Calculated properties

With HSE06 hybrid DFT, we obtain for Pb7Fe7F34 in P-1 a theoretical minimum direct band gap of 1.65 eV and a theoretical energy gap including spin-orbit interaction of 1.59 eV. With GW (G₀W₀@r²SCAN), we obtain for cubic Ca<sub>6</sub>ZrSe<sub>8</sub> in Fm-3m a theoretical minimum direct band gap of 3.25 eV, a quasiparticle residue at the top of the valence band of 0.78, a quasiparticle weight at the conduction band minimum of 0.78, a theoretical energy gap including spin-orbit interaction of 3.10 eV and a theoretical minimum direct band gap with spin-orbit coupling of 3.10 eV. Calculations on monoclinic Pb<sub>4</sub>HgBr<sub>8</sub> in C2/m with HSE06 hybrid DFT yield a theoretical minimum direct band gap of 2.53 eV, a theoretical energy gap including spin-orbit interaction of 1.93 eV and a theoretical minimum direct band gap with spin-orbit coupling of 2.07 eV. Calculations on Tl2Cu3Br8 in C2/m with HSE06 hybrid DFT yield a theoretical minimum direct band gap of 0.79 eV. With HSE06 hybrid DFT, we obtain for KNaNp2Br8 in P-1 a theoretical minimum direct band gap of 3.19 eV. In the lab, GeO2 (P3121) shows a band gap of 6.6 eV (hexagonal, quartz type). Calculations on α-quartz GeO2 in P3121 with HSE06 hybrid DFT yield a theoretical minimum direct band gap of 5.52 eV and a theoretical energy gap including spin-orbit interaction of 5.46 eV. Calculations on CaPbIn2O6 in R3 with HSE06 hybrid DFT yield a theoretical minimum direct band gap of 2.49 eV, a theoretical energy gap including spin-orbit interaction of 2.41 eV and a theoretical minimum direct band gap with spin-orbit coupling of 2.50 eV. With HSE06 hybrid DFT, we obtain for tetragonal PdSO<sub>4</sub> in P4<sub>2</sub>/m a theoretical minimum direct band gap of 3.79 eV and a theoretical energy gap including spin-orbit interaction of 3.56 eV. Calculations on monoclinic C<sub>4</sub>H<sub>14</sub>Br<sub>2</sub>N<sub>2</sub>O in C2/c with HSE06 hybrid DFT yield a theoretical minimum direct band gap of 6.04 eV and a theoretical energy gap including spin-orbit interaction of 5.95 eV. With HSE06 hybrid DFT, we obtain for Cs3VCl6 in P21/c a theoretical minimum direct band gap of 3.15 eV. Calculations on rhombohedral Cs<sub>2</sub>Ba(SeO<sub>3</sub>)<sub>2</sub> in R-3m with HSE06 hybrid DFT yield a theoretical minimum direct band gap of 5.59 eV and a theoretical energy gap including spin-orbit interaction of 5.59 eV. With r²SCAN+rVV10, we obtain for triclinic C<sub>18</sub>H<sub>18</sub>Cl<sub>2</sub>F<sub>4</sub>N<sub>2</sub>Pd in P-1 a theoretical minimum direct band gap of 2.61 eV. Experiment gives GdPdBi (F-43m) a band gap of 0.07 eV (polycrystal, thermal activation of resistivity above room temperature). With HSE06 hybrid DFT, we obtain for half-Heusler GdPdBi a theoretical minimum direct band gap of 0.50 eV. Calculations on trigonal CsLaCdBr<sub>6</sub> in P-31c with HSE06 hybrid DFT yield a theoretical minimum direct band gap of 4.67 eV, a theoretical energy gap including spin-orbit interaction of 4.55 eV and a theoretical minimum direct band gap with spin-orbit coupling of 4.55 eV. Calculations on trigonal RbLiPbCl<sub>6</sub> in P312 with HSE06 hybrid DFT yield a theoretical minimum direct band gap of 2.94 eV, a theoretical energy gap including spin-orbit interaction of 2.91 eV and a theoretical minimum direct band gap with spin-orbit coupling of 2.92 eV. Calculations on KTlSr2Cl6 in R3 with HSE06 hybrid DFT yield a theoretical minimum direct band gap of 5.47 eV, a theoretical energy gap including spin-orbit interaction of 5.20 eV and a theoretical minimum direct band gap with spin-orbit coupling of 5.20 eV. With HSE06 hybrid DFT, we obtain for triclinic Rb<sub>2</sub>OsBrCl<sub>6</sub> in P-1 a theoretical minimum direct band gap of 0.89 eV. With r²SCAN+rVV10, we obtain for triclinic C<sub>12</sub>H<sub>16</sub>Br<sub>4</sub>CuN<sub>2</sub> in P-1 a theoretical minimum direct band gap of 0.87 eV. With HSE06 hybrid DFT, we obtain for orthorhombic Sr<sub>2</sub>MgSnS<sub>5</sub> in Cmc2<sub>1</sub> a theoretical minimum direct band gap of 1.58 eV, a theoretical energy gap including spin-orbit interaction of 1.57 eV and a theoretical minimum direct band gap with spin-orbit coupling of 1.57 eV. Calculations on monoclinic Ba<sub>2</sub>CoRuO<sub>6</sub> in Cm with r²SCAN+U yield a theoretical minimum direct band gap of 0.69 eV. With HSE06 hybrid DFT, we obtain for rhombohedral Sc<sub>3</sub>CrS<sub>6</sub> in R-3 a theoretical minimum direct band gap of 1.96 eV. With r2SCAN meta-GGA, we obtain for cubic Cs<sub>2</sub>KYF<sub>6</sub> in Fm-3m a theoretical minimum direct band gap of 7.56 eV. With HSE06 hybrid DFT, we obtain for triclinic (C<sub>12</sub>H<sub>14</sub>N<sub>2</sub>)Br<sub>2</sub> in P-1 a theoretical minimum direct band gap of 3.25 eV and a theoretical energy gap including spin-orbit interaction of 3.14 eV. With HSE06 hybrid DFT, we obtain for RbHoGeS3 in P21/m, #11 (remark: 4f levels left out) a theoretical minimum direct band gap of 1.84 eV.